Task: estimate the SevenNet-0 (machine-learned potential) result for IrO₂ [P4₂/mnm, no. 136].
Answer: bulk modulus B_0 256 GPa

Task: estimate the PBE result for B2 RuAl [Pm-3m].
Answer: bulk modulus B_0 199 GPa
In the lab, it shows a bulk modulus of 208 GPa (polycrystal, experimental column of Table 8).

Q: What does MACE-MPA-0 (machine-learned potential) give for ZnCd₃Se₄ [P4̄3m, no. 215]?
A: The bulk modulus B_0 is 43 GPa.

Q: What does PBE give for Sc₃AlO₆ [R3, no. 146]?
A: The bulk modulus B_0 is 181 GPa.

Task: estimate the SevenNet-l3i5 (machine-learned potential) result for Cs₄NbPtF₁₂ [P3̄m1, no. 164].
Answer: bulk modulus B_0 11 GPa

Q: What does MACE-MPA-0 (machine-learned potential) give for Mn₆RuPd [P6̄m2, no. 187]?
A: The bulk modulus B_0 is 72 GPa.

Q: What does SevenNet-l3i5 (machine-learned potential) give for L12 Pd3Fe [Pm-3m]?
A: The bulk modulus B_0 is 187 GPa.
Experimentally, it has a bulk modulus of 188 GPa (atomically ordered cubic (Cu3Au type), single crystal, high-pressure single-crystal neutron diffraction).

Q: What does PBEsol give for RuTi [Pm3̄m, no. 221] (using the RuAl cell parameters)?
A: The bulk modulus B_0 is 308 GPa.

Task: estimate the PBEsol result for HfSiC2 [P63mc].
Answer: bulk modulus B_0 172 GPa

Task: estimate the MEAM (force field) result for Co [Fd-3m].
Answer: bulk modulus B_0 181 GPa
In experiments on Co (hcp, P63/mmc), the bulk modulus is 196 GPa (extrapolated to 0 K).

Q: What does EAM (force field) give for Fe₃CoNi₈ [P2/m, no. 10]?
A: The bulk modulus B_0 is 159 GPa.

Q: What does SevenNet-0+D3(BJ) (machine-learned potential) give for spinel CdGa₂O₄ [Fd3̄m, no. 227]?
A: The bulk modulus B_0 is 169 GPa.

Q: What does PBE give for MgSn3O4 [Cm]?
A: The bulk modulus B_0 is 28 GPa.

Q: What does PET-MAD-S 1.6 (machine-learned potential) give for Zn₃PAs [Cmme, no. 67]?
A: The bulk modulus B_0 is 73 GPa.

Q: What does MACE-MPA-0 (machine-learned potential) give for BaNi₂AsP [I4mm, no. 107]?
A: The bulk modulus B_0 is 72 GPa.

Q: What does MACE-MPA-0 (machine-learned potential) give for Hf₄AuCuAl₆ [C2/m, no. 12]?
A: The bulk modulus B_0 is 144 GPa.

Q: What does MACE-MPA-0 (machine-learned potential) give for TiSiC₂ [R3m, no. 160]?
A: The bulk modulus B_0 is 158 GPa.

Task: estimate the PET-OMat-S (machine-learned potential) result for Mg₂MnFeO₆ [P4/mmm, no. 123].
Answer: bulk modulus B_0 151 GPa

Task: estimate the PBEsol result for CaAu₂Cd [Fm3̄m, no. 225].
Answer: bulk modulus B_0 78 GPa

Task: estimate the PBE+D3(BJ) result for Ge2SSe3 [P3m1].
Answer: bulk modulus B_0 38 GPa

Task: estimate the PET-OMat-S (machine-learned potential) result for FeSi [P2₁3, no. 198] (using the RuSi cell parameters).
Answer: bulk modulus B_0 55 GPa
In experiments on unstrained FeSi (B20, P213), the bulk modulus is 172 GPa (powder, X-ray diffraction in multianvil apparatus).

Task: estimate the PET-MAD-S 1.6 (machine-learned potential) result for In₂AlN₃ [Immm, no. 71] (using the Sc₂AlN₃ cell parameters).
Answer: bulk modulus B_0 303 GPa

Q: What does PBEsol give for Cs2AuPBr6 [P4/mmm]?
A: The bulk modulus B_0 is 29 GPa.

Task: estimate the MACE-MPA-0 (machine-learned potential) result for In4GaP5 [R3m].
Answer: bulk modulus B_0 68 GPa